Computed values

hexagonal BaNiS$_{3}$ in P6$_{3}$/mmc was studied in r2SCAN meta-GGA, where its cell volume per atom equals 21.7 Å³/atom.
Within PET-OMat-S (machine-learned potential), alpha-VIr is found to have a cell volume per atom of 13.8 Å³/atom. Experiment gives it a volume of 13.67 Å³/atom (diffraction).
Within r2SCAN meta-GGA, rhombohedral Ir$_{3}$Ni$_{2}$ in R$\bar{3}$m is found to have a cell volume per atom of 13.0 Å³/atom.
tetragonal TaSbRh$_{6}$ in P4/mmm (superlattice, 2/2 stacking) was studied in SevenNet-0 (machine-learned potential), where its cell volume per atom equals 15.3 Å³/atom.
delta-Pd$_{2}$Al$_{3}$ was studied in PET-OMat-S (machine-learned potential), where its cell volume per atom equals 16.3 Å³/atom.
rhombohedral MgGeP$_{2}$ in R3m was studied in DFT (PBEsol), where its cell volume per atom equals 22.4 Å³/atom.
Within r2SCAN meta-GGA, orthorhombic V$_{4}$Mo$_{2}$MnFe in Pmm2 (remark: doubtful: the cells may be in different spin or electronic states, so their differences needn't come from the stated change) is found to have a cell volume per atom of 13.0 Å³/atom.
orthorhombic RbAlS$_{2}$ in Ama2 was studied in HSE06 hybrid DFT, where its cell volume per atom equals 32.4 Å³/atom.
Within r2SCAN meta-GGA, Ti2Ta2NbWCo2 in P-4m2 (1 + 1 superlattice) is found to have a cell volume per atom of 15.1 Å³/atom.
Within DFT (PBEsol), trigonal Pt$_{2}$Al$_{3}$ in P$\bar{3}$m1 is found to have a cell volume per atom of 15.9 Å³/atom.
Y6Ga2CN in P4/mmm (1 + 1 superlattice) was studied in r2SCAN meta-GGA, where its cell volume per atom equals 22.1 Å³/atom.
manganese tungsten oxide (MnWO4) in P2/c was studied in PET-OMat-S (machine-learned potential) (remark: not the ground state), where its cell volume per atom equals 12.2 Å³/atom. Measurements on it find a volume of 11.58 Å³/atom (diffraction).